Relaxed structures from a DFT study of interstitial Ag in MoSe2 (P63/mmc)

They can include metastable forms and reference structures, such as a clean host or a free molecule. Learned potentials proposed many of the starting structures, and made any amorphous part.

A periodic cell (AgMo18Se36, charge -1), relaxed in HSE06:
55
Lattice="9.916 0 0 4.958 8.5875 0 0 0 13.0926" pbc="T T T"
Se 4.965 0.975 1.736
Se 3.325 3.816 1.74
Se 9.914 3.814 1.728
Se 8.256 6.683 1.732
Se 11.565 6.683 1.738
Se 1.693 0.98 1.778
Se 8.231 0.973 1.784
Se 6.593 3.813 1.753
Se 4.953 6.65 1.779
Mo 3.338 1.927 3.411
Mo 6.588 1.919 3.418
Mo 9.917 1.916 3.391
Mo 4.954 4.758 3.42
Mo 8.259 4.766 3.369
Mo 11.574 4.752 3.367
Mo 6.615 7.638 3.392
Mo 13.213 7.633 3.398
Mo 9.902 7.654 3.37
Se 4.96 0.949 5.04
Se 1.659 0.964 5.027
Se 8.265 0.959 5.033
Se 3.304 3.826 5.041
Se 6.616 3.826 5.037
Se 9.916 3.827 5.006
Se 4.962 6.689 5.033
Se 8.271 6.673 5.01
Se 11.548 6.67 5.005
Se 8.257 4.761 8.05
Se 11.569 4.761 8.046
Se 9.914 7.638 8.046
Se 3.326 1.918 8.081
Se 6.602 1.914 8.076
Se 9.911 1.899 8.052
Se 4.958 4.761 8.08
Se 6.608 7.628 8.053
Se 13.214 7.623 8.06
Mo 4.972 0.934 9.716
Mo 1.661 0.954 9.688
Mo 8.259 0.951 9.694
Mo 3.299 3.835 9.719
Mo 6.614 3.822 9.717
Mo 9.92 3.829 9.666
Mo 4.957 6.671 9.695
Mo 8.285 6.668 9.668
Mo 11.535 6.66 9.675
Se 3.308 1.904 11.348
Se 9.922 1.936 11.308
Se 8.28 4.774 11.333
Se 11.548 4.771 11.346
Se 6.644 7.616 11.302
Se 13.181 7.608 11.307
Se 6.617 1.905 11.354
Se 4.959 4.774 11.358
Se 9.909 7.613 11.35
Ag 14.872 8.587 13.09

A periodic cell (AgMo18Se36, charge +1), relaxed in DD-RSH-CAM:
55
Lattice="9.916 0 0 4.958 8.5875 0 0 0 13.0926" pbc="T T T"
Se 4.96 0.968 1.734
Se 3.313 3.819 1.734
Se 6.606 3.819 1.734
Se 9.917 3.817 1.728
Se 8.259 6.687 1.727
Se 11.576 6.688 1.726
Se 1.683 0.977 1.791
Se 8.232 0.982 1.792
Se 4.961 6.642 1.794
Mo 3.325 1.922 3.389
Mo 6.586 1.923 3.392
Mo 9.914 1.922 3.396
Mo 4.956 4.745 3.393
Mo 8.26 4.773 3.365
Mo 11.569 4.772 3.363
Mo 6.619 7.629 3.396
Mo 9.915 7.638 3.362
Mo 13.209 7.629 3.395
Se 1.662 0.963 5.019
Se 4.957 0.951 5.02
Se 8.255 0.962 5.02
Se 3.298 3.822 5.02
Se 6.62 3.825 5.023
Se 9.917 3.833 5.007
Se 4.958 6.672 5.021
Se 8.276 6.678 5.007
Se 11.557 6.677 5.006
Se 3.317 1.911 8.08
Se 6.597 1.91 8.079
Se 9.916 1.915 8.065
Se 4.956 4.755 8.079
Se 8.254 4.762 8.064
Se 11.575 4.765 8.066
Se 6.619 7.625 8.066
Se 9.916 7.636 8.067
Se 13.211 7.624 8.067
Mo 4.959 0.95 9.724
Mo 1.665 0.958 9.691
Mo 8.255 0.96 9.69
Mo 3.304 3.816 9.722
Mo 6.613 3.815 9.721
Mo 9.918 3.842 9.694
Mo 4.961 6.665 9.69
Mo 8.287 6.665 9.694
Mo 11.548 6.665 9.698
Se 9.914 1.944 11.293
Se 6.643 7.608 11.294
Se 13.191 7.611 11.294
Se 3.298 1.9 11.359
Se 6.615 1.9 11.358
Se 4.957 4.771 11.358
Se 8.267 4.768 11.352
Se 11.56 4.768 11.352
Se 9.913 7.62 11.352
Ag 14.869 8.586 13.091

A periodic cell (AgMo18Se36, net moment 1 μB), relaxed in DD-RSH-CAM:
55
Lattice="9.916 0 0 4.958 8.5875 0 0 0 13.0926" pbc="T T T"
Se 4.963 0.971 1.735
Se 3.318 3.818 1.737
Se 6.601 3.816 1.743
Se 9.915 3.815 1.727
Se 8.257 6.686 1.728
Se 11.571 6.686 1.731
Se 1.688 0.979 1.784
Se 8.231 0.977 1.788
Se 4.957 6.647 1.786
Mo 3.331 1.925 3.4
Mo 6.588 1.922 3.405
Mo 9.915 1.919 3.393
Mo 4.955 4.75 3.406
Mo 8.26 4.77 3.366
Mo 11.571 4.764 3.365
Mo 6.617 7.633 3.394
Mo 9.909 7.643 3.365
Mo 13.21 7.631 3.396
Se 4.959 0.949 5.029
Se 1.661 0.964 5.023
Se 8.26 0.961 5.027
Se 3.3 3.825 5.03
Se 6.618 3.826 5.03
Se 9.916 3.83 5.006
Se 4.96 6.68 5.026
Se 8.274 6.676 5.008
Se 11.553 6.673 5.006
Se 3.321 1.914 8.08
Se 6.6 1.911 8.078
Se 9.914 1.907 8.059
Se 4.957 4.758 8.08
Se 8.255 4.761 8.057
Se 11.573 4.763 8.056
Se 6.613 7.627 8.059
Se 9.915 7.638 8.057
Se 13.213 7.624 8.063
Mo 4.965 0.944 9.72
Mo 1.664 0.957 9.69
Mo 8.256 0.955 9.692
Mo 3.303 3.824 9.721
Mo 6.614 3.817 9.72
Mo 9.919 3.837 9.68
Mo 4.959 6.669 9.693
Mo 8.286 6.666 9.681
Mo 11.542 6.662 9.686
Se 9.918 1.94 11.301
Se 8.273 4.771 11.343
Se 11.555 4.77 11.349
Se 6.643 7.611 11.299
Se 13.186 7.609 11.302
Se 3.303 1.902 11.355
Se 6.616 1.902 11.357
Se 4.958 4.773 11.359
Se 9.911 7.617 11.351
Ag 14.872 8.586 13.09

A periodic cell (AgMo18Se36, charge -1), relaxed in DD-RSH-CAM:
55
Lattice="9.916 0 0 4.958 8.5875 0 0 0 13.0926" pbc="T T T"
Se 4.966 0.977 1.741
Se 3.327 3.817 1.746
Se 9.915 3.813 1.737
Se 8.257 6.684 1.74
Se 11.566 6.684 1.747
Se 1.692 0.979 1.785
Se 8.232 0.972 1.79
Se 6.594 3.813 1.76
Se 4.953 6.653 1.786
Mo 3.337 1.926 3.413
Mo 6.588 1.919 3.421
Mo 9.914 1.915 3.396
Mo 4.953 4.757 3.422
Mo 8.258 4.764 3.375
Mo 11.572 4.75 3.373
Mo 6.614 7.636 3.399
Mo 13.21 7.631 3.405
Mo 9.899 7.654 3.376
Se 1.661 0.965 5.031
Se 4.962 0.951 5.043
Se 8.266 0.96 5.038
Se 3.306 3.827 5.043
Se 6.617 3.827 5.04
Se 9.916 3.827 5.01
Se 4.964 6.689 5.039
Se 8.273 6.674 5.013
Se 11.547 6.67 5.008
Se 9.91 1.898 8.047
Se 8.257 4.76 8.047
Se 11.568 4.76 8.043
Se 6.607 7.627 8.048
Se 9.912 7.636 8.043
Se 3.326 1.918 8.078
Se 6.601 1.914 8.072
Se 4.957 4.761 8.076
Se 13.213 7.622 8.055
Mo 4.975 0.934 9.711
Mo 1.663 0.956 9.681
Mo 8.26 0.952 9.688
Mo 3.301 3.838 9.714
Mo 6.615 3.823 9.711
Mo 9.921 3.83 9.664
Mo 4.96 6.673 9.69
Mo 8.285 6.668 9.665
Mo 11.536 6.661 9.673
Se 3.308 1.903 11.339
Se 6.617 1.904 11.346
Se 9.921 1.934 11.3
Se 4.959 4.774 11.349
Se 8.28 4.774 11.327
Se 11.547 4.77 11.341
Se 6.642 7.616 11.296
Se 9.907 7.611 11.345
Se 13.182 7.608 11.301
Ag 9.914 -0.001 13.09
